Computed values

| formula | space group | case | functional | remark | result | measured |
|---|---|---|---|---|---|---|
| SrCaTa₂O₆ | I4̄2m, #121 | +1.5% equibiaxial strain in (110) | LDA | - | density of states N(E) averaged over approximately E_F ± 0.2 eV 0.260 states/eV per atom | - |
| RuNbO₄ | Cmmm, #65 | under 15 GPa | LAK | - | density of states N(E) averaged over approximately E_F ± 0.2 eV 0.383 states/eV per atom; near-E_F spin polarization -73.38 % | - |
| RuSe₂ | P3̄m1, #164 | - | r2SCAN+rVV10 | - | density of states N(E) averaged over approximately E_F ± 0.2 eV 1.223 states/eV per atom; average Fermi velocity 2.899 10⁵ m/s; ΔE relative to the pyrite structure 336.6 meV/atom | - |
| Ag₂CuAl | I4̄m2, #119 | - | PBE | - | density of states N(E) averaged over approximately E_F ± 0.2 eV 0.312 states/eV per atom; average Fermi velocity 10.06 10⁵ m/s | - |
| Sr₂MoTiO₆ | P4/mmm, #123 | - | PBEsol+U | - | density of states N(E) averaged over approximately E_F ± 0.2 eV 0.216 states/eV per atom | - |
| TiMoGeSi₃ | C2, #5 | - | PBEsol | - | density of states N(E) averaged over approximately E_F ± 0.2 eV 0.423 states/eV per atom | - |
| Ga₂TeS | R3̄m, #166 | - | LDA (VWN) | - | density of states N(E) averaged over approximately E_F ± 0.2 eV 0.440 states/eV per atom; average Fermi velocity 8.377 10⁵ m/s | - |
| W₂CoPt | Pmm2, #25 | under 2 GPa | PBEsol | - | density of states N(E) averaged over approximately E_F ± 0.2 eV 0.560 states/eV per atom; average Fermi velocity 4.489 10⁵ m/s | - |
| delta-WN | - | -0.5% equibiaxial strain in (112̄0) | PBEsol | - | density of states N(E) averaged over approximately E_F ± 0.2 eV 0.488 states/eV per atom; average Fermi velocity 7.302 10⁵ m/s; energy relative to the unstrained structure 1.350 meV/atom; average in-plane normal stress (+ tensile, − compressive) -4.117 GPa | - |
| AuCuPb4Sn4 | C2 | +2% biaxial strain in the (001) plane, other dimensions held | PBE | - | density of states N(E) averaged over approximately E_F ± 0.2 eV 0.504 states/eV per atom; energy relative to the unstrained structure 5.966 meV/atom; average in-plane normal stress (+ tensile, − compressive) 1.782 GPa | - |
| Mo₆RuNi | Pm3̄, #200 | - | LDA | - | density of states N(E) averaged over approximately E_F ± 0.2 eV 1.288 states/eV per atom | - |
| K₂MoCl₆ | Fm3̄m, #225 | - | MS2 | - | density of states N(E) averaged over approximately E_F ± 0.2 eV 0.580 states/eV per atom; near-E_F spin polarization 100 %; largest local spin magnetic moment μ_spin 1.648 μB | - |
| WMoSi4 | C2/m | -1% uniaxial strain along [100] | RPBE | doubtful: the average over energy may be far from the value at the Fermi level itself, and can even change the other way | density of states N(E) averaged over approximately E_F ± 0.2 eV 0.080 states/eV per atom | - |
| 2H-TaS₂ | P6₃/mmc, #194 | - | PBE+D3(BJ) | - | density of states N(E) averaged over approximately E_F ± 0.2 eV 0.740 states/eV per atom; ħω_p (directional average) 3.175 eV; intraband plasma frequency ω_p (E ∥ ab) 3.747 eV; directionally averaged resistivity–mean free path product 15.39 10⁻¹⁶ Ω m²; in-plane ρλ product 11.05 10⁻¹⁶ Ω m² | plasma energy 2.98 eV (single crystal, in the basal plane, in-plane reflectivity), plasma energy 2.98 eV (roughly, in the basal plane, from the integrated optical conductivity, on a single crystal) |
| TaAsBr | - | two-dimensional (2D) nanosheet | PBE | - | density of states N(E) averaged over approximately E_F ± 0.2 eV 1.031 states/eV per atom | - |
| HfMoN₂ | P6̄m2, #187 | - | PBE | - | density of states N(E) averaged over approximately E_F ± 0.2 eV 0.609 states/eV per atom; average Fermi velocity 2.812 10⁵ m/s | - |